Compound	Space group	System	Method	Result	measured
Ca1 Mo1 O4(110) surface	I41/amd	thickness t = 10.4 Å	r2SCAN+rVV10	computed smallest valence-to-conduction band gap at the same k-point 4.067 eV	bulk Ca1 Mo1 O4 (tetragonal scheelite, I41/a): band gap 4.5 eV (single crystal, optical absorption)
As1 Ga5 N2 P2	Imm2	-	LDA	computed smallest valence-to-conduction band gap at the same k-point 0.287 eV	-
As1 Ba1 Ca1 Cd1 P1(010) surface	Cmc21	thickness t = 8.6 Å	HSE12s	computed smallest valence-to-conduction band gap at the same k-point 1.012 eV	-
Cu1 Sc1 Se1 Sr1 Te2(110) surface	Cmcm	thickness t = 11.9 Å	GGA-PBEsol	computed smallest valence-to-conduction band gap at the same k-point 0.826 eV	-
O3 Sn2 Zn1	Pmmn	2D sheet, 1-layer slab	LDA	computed smallest valence-to-conduction band gap at the same k-point 2.942 eV	-
Br6 Cs1 Sb1 Sr1	P312	-	HSE12	computed smallest valence-to-conduction band gap at the same k-point 4.173 eV	-
Mg2CdHgSe4	Cm	-	HSE	computed smallest valence-to-conduction band gap at the same k-point 1.836 eV; hole effective mass mh* harmonically averaged over directions 0.385 m_0	-
Ga1 Mg1 N1 O1(100) surface	Pca21	thickness t = 5.6 Å	LDA	computed smallest valence-to-conduction band gap at the same k-point 1.818 eV	-
NaCaCoH6	F-43m	(110) surface, 7.3 Å film	HSE	computed smallest valence-to-conduction band gap at the same k-point 4.394 eV	-
Al2 S1 Si1(110) surface	I-42d	thickness t = 7.8 Å	SCAN+rVV10	computed smallest valence-to-conduction band gap at the same k-point 1.029 eV	-
As1 Ga1 In1 Sb1(110) surface	P2221	thickness t = 17.3 Å	HSE	computed smallest valence-to-conduction band gap at the same k-point 0.950 eV	-
Cd2 Se3 Zn1	-	(110) thin film, t_film ≈ 8 Å, surface ∥ parent {21-30}_hex	LDA	computed smallest valence-to-conduction band gap at the same k-point 1.615 eV	-